Calculated properties

rhombohedral Cd$_{2}$S$_{3}$Se$_{2}$Zn$_{3}$ (R3m)
functional: mBJ
computed band gap: 2.7 eV

tetragonal Ba$_{2}$F$_{2}$Mn$_{2}$OSe$_{2}$ (I4/mmm), moments aligned ferromagnetically
functional: HSEsol
remark: doubtful: the step to a band edge, which was taken from another method's bands, may not hold here
computed band gap: 2.3 eV

rhombohedral InN$_{2}$Sc (R$\bar{3}$m)
functional: LDA
computed band gap: 1.8 eV

SbB7N8 (Cm)
functional: WC
computed band gap: 0.0 eV

LiSbS2 (R-3m), on the lattice of LiSbSe2
functional: GW (G0W0 from PBE)
computed band gap: 1.4 eV

trigonal Al$_{2}$GaN$_{4}$Y (P3m1)
functional: HSE03
computed band gap: 2.8 eV

trigonal Ga$_{3}$InS$_{3}$Se (P3m1), uniaxially strained by -2% along [0001]
functional: PBEsol+D3(BJ)
computed band gap: 1.0 eV

RuNiSi4 (C2/m)
functional: PBEsol
computed band gap: 0.0 eV

lead-tin yellow type I (O$_{4}$Pb$_{2}$Sn) (P4$_{2}$/mbc), pressure: 4 GPa
functional: HSE06@PBE
computed band gap: 3.1 eV

In<sub>4</sub>AlGaS<sub>6</sub>, free-standing 2D crystal, at the lattice parameters of In<sub>4</sub>AlGaSe<sub>6</sub>
functional: PBE
computed band gap: 1.4 eV

Pb6SeTe5 (C2/m), +2.4% biaxial strain in the (100) plane, other dimensions held
functional: HSE06@PBE
computed band gap: 1.1 eV

AgLiNb2O6 (R3), on the lattice of NaLiNb2O6
functional: HSE06@PBE
computed band gap: 4.3 eV

tetragonal ClCsIK (P4/mmm)
functional: PBEsol
computed band gap: 3.9 eV

Pb3ZrTi2O9 (Pmm2), -4.5% biaxial strain in the (010) plane, other dimensions held
functional: revPBE
computed band gap: 1.9 eV

cubic O$_{6}$Pb$_{2}$SnZr (Fm$\bar{3}$m)
functional: PBEsol
computed band gap: 2.4 eV

tetragonal FLaO (P4/nmm)
functional: revPBE
computed band gap: 4.7 eV

orthorhombic CuOScTe (Pmm2), (001) biaxial strain, ε = +3%
functional: HSE06
computed band gap: 0.5 eV

rhombohedral perovskite GaLaO$_{3}$, initial space group R3c
functional: HSE06
computed band gap: 5.1 eV
measured: GaLaO3 (orthorhombic perovskite, Pnma): band gap 4.4 eV

γ-CuTi-type AgTi, uniaxially strained by -0.75% along [100]
functional: PBE
computed band gap: 0.0 eV

monoclinic As$_{5}$Nb$_{6}$P (C2), (001) biaxial strain, ε = +1%
functional: PBEsol
computed band gap: 0.0 eV

trigonal CdHgS$_{2}$ (P3m1), uniaxially strained by +1% along [11$\bar{2}$0]
functional: r²SCAN
computed band gap: 0.5 eV

rhombohedral BaTiO3 (R3m), -0.5% uniaxial strain along [0001]
functional: GW (G0W0 from PBE)
computed band gap: 4.2 eV
measured: unstrained BaTiO3 (perovskite, P4mm): band gap 3.3 eV (approximate)

monoclinic TaW$_{7}$ (C2/m)
functional: BLYP
computed band gap: 0.0 eV

HfZrSi2O8 (C222), +0.5% uniaxial strain along [100]
functional: PBE
computed band gap: 3.6 eV

trigonal H$_{3}$ISr$_{2}$ (P$\bar{3}$m1), uniaxially strained by -1% along [1$\bar{1}$00]
functional: HSE06@PBE
computed band gap: 3.0 eV

Li8SrCaB4O12 (P2/m)
functional: PBE+D3(BJ)
computed band gap: 4.6 eV

InGaO3 (R3c)
functional: HSEsol
computed band gap: 3.0 eV
measured: InGaO3 (β-Ga2O3 type, C2/m): band gap 3.3 eV (approximate)

monoclinic SSe$_{2}$TeW$_{2}$ (Cm), shear strain of +2.4% between the [001] and [010] directions
functional: rev-vdW-DF2
computed band gap: 0.8 eV

tetragonal FeMnPt$_{6}$ (P4/mmm), (100) biaxial strain, ε = +0.8%
functional: SCAN
computed band gap: 0.0 eV

monoclinic Cd$_{3}$HgS$_{3}$Se (Pm), uniaxially strained by +1.5% along [001]
functional: PBEsol
computed band gap: 0.3 eV

monoclinic CdO$_{3}$Sn (C2/m), (010) biaxial strain, ε = +1%
functional: HSE06@PBE
computed band gap: 2.0 eV
measured: unstrained CdO3Sn (Pnma): band gap 3.0 eV (powder)

monoclinic ClSeZn (P2$_{1}$/m), keeping the ZnSCl lattice
functional: PBE+D3(BJ)
computed band gap: 0.0 eV